compound; symmetry; system; functional; remark; result; experiment
Ge3N2O3; Cmcm; -; PBEsol; -; "crystallographic density D_x 5.684 g/cm³; average distance from each atom to its closest neighbor 1.905 angstrom; a 3.705 angstrom; unit cell dimension b 9.630 angstrom; length of lattice vector c 9.626 angstrom; avg. distance from Ge to its 6 NNs 1.968 angstrom"; -
monoclinic Al1 N4 Sc3; C2/m; (010) surface plane, 6.2 Å thick layer; HSEsol; -; calculated E_g^dir 2.289 eV; -
rhombohedral Cd1 Te2 Zn1; R3m; (11-20) surface plane, 6.8 Å thick layer; PBE0@PBE; -; valence band maximum below the vacuum level 6.13 eV; -
orthorhombic Co1 K1 O2; Cmme; substitutional manganese impurity at the cobalt site, 1-in-8 replacement; r2SCAN; doubtful: it includes the strain energy of another functional's geometry; energy of substitution -1.36 eV; -
CsCl-type MnPd; -; (110) surface plane, 8.7 Å thick layer; r2SCAN; not the ground state; vacuum work function 4.43 eV; -
orthorhombic Mo1 Rb4 S2 Se2; Cmm2; -; PBE; -; formation energy -0.84 eV per atom; -
beta-AlGaO3; C2/m; (100) surface plane, 11.8 Å thick layer; LDA; doubtful: it includes the strain energy of another functional's geometry; surface energy 1.14 J/m^2; -
rock-salt PbSe; Fm-3m; (110) surface, 13.2 Å film; RPBE; -; CBM depth below vacuum 3.51 eV; PbSe (Fm-3m): electron affinity 4.2 eV
tetragonal Hf1 N2 Zr1; P4/mmm; substitutional tungsten impurity at the zirconium site, -0.8% (001) epitaxial strain, dopant fraction 1/8; LDA; doubtful: it includes the strain energy of another functional's geometry; energy of substitution 3.75 eV; -
tetragonal sodium zinc antimonide; P4/nmm; -; RPBE; -; density of electronic states g(E) within roughly 0.2 eV on either side of the Fermi level 0.065 states/eV per atom; -
cubic Li2 Mg1 Pb1; Fm-3m; neutral lead vacancy, 32-atom supercell; PBEsol; doubtful; density of electronic states g(E) within roughly 0.4 eV on either side of the Fermi level 0.258 states/eV per atom; -
L10 iron platinum; -; -; PBE; -; net spin moment 1.63 μ_B/atom; net moment 1.7 μB/atom
rhombohedral yttrium orthoaluminate; R32; neutral oxygen vacancy (next to 2 Al and 2 Y), relative to the pure elements, supercell of 40 atoms; SevenNet-l3i5 (machine-learned potential); -; E_form 6.66 eV; -
tetragonal H2 Li1 N1; P42/ncm; substitutional manganese impurity at the lithium site, x_Mn = 6.25%; PBE+D3(BJ); -; "cell spin magnetic moment 4.076 μB; maximum spin magnetic moment on a single atom 3.500 μB"; -
ZrGeTe4; Cmc21; (110) surface, 7.7 Å film; PBE; -; surface energy 0.49 J/m^2; -
cubic BaF2; Fm-3m; (111) surface, 3.6 Å film; PBE; -; calculated bandgap 5.64 eV; bulk BaF2 (Fm-3m): band gap 10.6 eV (probably a direct gap, at 298 K, by two-photon absorption)
hexagonal Ba1 S3 Ta1; P63/mmc; (10-10) surface plane, 11.7 Å thick layer; PBE; doubtful: it includes the strain energy of another functional's geometry; surface energy 0.21 J/m^2; -
hexagonal Co3 Ge1 Si2 Ti3; P-6; -; WC; -; calculated bandgap 0.00 eV; -
monoclinic Se1 Te5 Zn6; C2; (100) surface plane, 19.1 Å thick layer; PBE; -; valence band maximum below the vacuum level 5.16 eV; -
monoclinic C8 Hf1 Si7; Pm; neutral carbon vacancy (site 7 of 8), 32-atom supercell; r2SCAN; -; "average outward movement of the atoms coordinating the defect site 0.004 angstrom; maximum change in position of a host atom 0.354 angstrom"; -
GaSe; P-6m2; -; r2SCAN+D3(BJ); -; calculated bandgap 1.29 eV; band gap 2.1 eV (layered bulk, photoluminescence)
w-indium(III) nitride; -; (11-20) surface plane, 3.5 Å thick layer; PBEsol; -; valence band maximum below the vacuum level 5.54 eV; -
hexagonal titanium(II) sulfide; P-6m2; (11-20) surface plane, 4.9 Å thick layer; BLYP; -; vacuum work function 3.66 eV; -
monoclinic C2 Ca1 Ga2; P2/m; -; PBEsol; doubtful: it includes the strain energy of another functional's geometry; formation energy 0.50 eV per atom; -